Computed values

CdZnSnO4 (space group Pmma) was studied in RPBE (remark: doubtful: it includes the strain energy of another functional's geometry), where its formation energy from the elements equals -1.26 eV per atom.
ZnSnGe2O4 (space group Cm) was studied in rev-vdW-DF2, where its formation energy from the elements equals -1.25 eV per atom.
Within DFT (PBEsol), In4P3As (space group R3m) (+2.25% shear strain between [1-100] and [0001]) is found to have a strain-induced change in total energy of 1.125 meV/atom and a τ_shear of 0.617 GPa.
Within DFT (PBE), Co2AgPd (space group P-6m2) (uniaxial [1-100] strain of -1.6%) is found to have a mean strain normal to the load axis of 0.523 %.
TiNiCu (space group I4mm) (+1% uniaxial strain along [110]) was studied in EAM (force field) (remark: doubtful: it relaxed to a cell whose proportions differ from the given one's by over 8%), where its average volume per atom equals 13.6 Å3/atom.
HgB2TiO6 (space group R-3) (+1.5% biaxial strain in the (0001) plane) was studied in MACE-MPA-0 (machine-learned potential), where its strain-induced change in total energy equals 4.152 meV/atom and its mean biaxial stress (tension positive) equals 4.068 GPa.
Within PBE+D3(BJ), body-centered cubic Li (I-43d symmetry prior to optimization) is found to have a theoretical Eg of 0.00 eV. In the lab, Li (Im-3m) shows a band gap of 0 eV (bcc, a metal, no gap).
Ba2BiTaO6 (space group P4/mmm) was studied in DFT (PBEsol), where its mass per unit volume equals 8.079 g cm⁻³, its mean nearest-neighbour (NN) spacing equals 2.246 Å, its a-axis lattice constant equals 4.268 Å, its length of lattice vector c equals 8.581 Å and its average Ta-site bond length (2 nearest neighbors) equals 1.923 Å.
Within DFT (PBEsol), Sn5Ge (space group F222) ((001) plane strained biaxially by -3%) is found to have a theoretical Eg of 0.00 eV.
TaNbN2 (space group Amm2) (+1% uniaxial deformation along [100], cell otherwise fixed) was studied in MACE-MPA-0 (machine-learned potential), where its strain-induced change in total energy equals 1.814 meV/atom and its uniaxial tensile stress (negative in compression) equals 5.383 GPa.
A 2D sheet of Bi2Te3 was studied in r2SCAN meta-GGA, where its ionisation energy equals 5.65 eV.
IrAgCu (space group P3m1) was studied in PW91, where its mean density of states in a window of roughly ±0.2 eV centred on EF equals 0.737 states/eV per atom.
ZrSi3O8 (space group C222) was studied in HSEsol, where its theoretical Eg equals 5.94 eV.
NiSi (space group Pmmn) ((100) plane strained biaxially by -1.2%) was studied in SCAN, where its mean density of states in a window of roughly ±0.2 eV centred on EF equals 0.258 states/eV per atom and its average Fermi velocity equals 6.020 10⁵ m/s.
Mg3HgS4 (space group P3m1) was studied in DFT (PBEsol), where its formation energy from the elements equals -1.10 eV per atom.
Within MACE-MPA-0 (machine-learned potential), Rb6GaAlO6 (space group Cm) ((001) plane strained biaxially by -1.2%) is found to have an average volume per atom of 20.5 Å3/atom.
Within MACE-MPA-0 (machine-learned potential), Ta3Se2 (space group Aem2) is found to have an incompressibility of 27 GPa.
SmMnCu4In (space group Pnma) was studied in DFT (PBE), where its formation energy from the elements equals -0.12 eV per atom.
Al2NP (space group P3m1) was studied in r2SCAN meta-GGA (remark: without LO-TO splitting), where its highest optical phonon frequency at Γ equals 665 cm-1.
A 2D sheet of HfSnSe4 (biaxial in-plane strain ε = +0.5%) was studied in HSEsol, where its vacuum work function equals 6.31 eV.
HfW2N3 (space group P-3m1) was studied in PET-MAD-S 1.6 (machine-learned potential), where its elastic stiffness constant C11 equals 317.3 GPa, its elastic stiffness constant C12 equals 276.5 GPa, its elastic stiffness constant C13 equals 132.1 GPa, its elastic stiffness constant C33 equals 226.7 GPa and its elastic stiffness constant C44 equals 135.6 GPa.
NbP (space group I41md) ((001) plane strained biaxially by +1%) was studied in MACE-MPA-0 (machine-learned potential) (remark: without LO-TO splitting), where its highest optical phonon frequency at Γ equals 275 cm-1. Experimentally, unstrained NbP (I41md) has a highest zone-centre phonon of 391 cm⁻¹ (single crystal, Raman at room temperature).
Within DFT (PBE), SnW2O8 (space group Cmmm) is found to have a mass per unit volume of 7.716 g cm⁻³, a mean nearest-neighbour (NN) spacing of 1.964 Å, an a-axis lattice constant of 6.366 Å, a lattice parameter b of 10.80 Å, a length of lattice vector c of 3.848 Å and an average Sn-site bond length (6 nearest neighbors) of 2.021 Å.
Within DFT (PBEsol), CoPt2Ni3 (space group Cm) (+2.4% biaxial strain in the (100) plane) is found to have a mean density of states in a window of roughly ±0.2 eV centred on EF of 1.349 states/eV per atom, a spin polarization near the Fermi level of -68.35 %, a maximum site-projected spin moment of 1.885 μ_B, a strain-induced change in total energy of 12.02 meV/atom and a mean biaxial stress (tension positive) of 6.040 GPa.
Sb2Sr2CaFe2O8 (space group I4/mmm) was studied in r²SCAN+rVV10 (remark: doubtful), where its formation energy from the elements equals -2.00 eV per atom.
Within SCAN, Cu2AsCl (space group P3m1) ((0001) plane strained biaxially by +2%) is found to have a mean density of states in a window of roughly ±0.2 eV centred on EF of 0.387 states/eV per atom and an average Fermi velocity of 4.842 10⁵ m/s.
W2MoO9 (space group Cmmm) ((001) plane strained biaxially by +0.5%) was studied in DFT (PBE), where its maximum first-shell bond length around molybdenum equals 1.920 Å and its lattice strain Δd/d0 of the (001) planes equals -0.059 %.
Within DFT (PBEsol), PtCu (space group R-3m) (on the lattice of PtAu) is found to have a theoretical Eg of 0.00 eV.
Ni3Al (space group Fm-3m) (under 6 GPa) was studied in MACE-MPA-0 (machine-learned potential), where its average volume per atom equals 11.0 Å3/atom.
Within revTPSS, Sc3AlN (space group Pm-3m) is found to have a mean density of states in a window of roughly ±0.2 eV centred on EF of 0.439 states/eV per atom.
PbSnS2 (space group Cm) (-4.5% biaxial strain in the (010) plane) was studied in DFT (PBEsol), where its a-axis lattice constant equals 20.42 Å, its lattice parameter b equals 4.275 Å, its length of lattice vector c equals 6.813 Å, its mass per unit volume equals 6.929 g cm⁻³, its mean nearest-neighbour (NN) spacing equals 2.763 Å and its shortest Sn–neighbor distance in the first coordination shell equals 2.727 Å. Measurements on PbSnS2 (teallite, Pnma) find a density of 6.36 g/cm³ (measured on mineral).
diamond-cubic Ge (space group Fd-3m) was studied in WC, where its average volume per atom equals 23.0 Å3/atom. In experiments on Ge (Fd-3m), the volume is 22.63 Å³/atom (298 K, diffraction).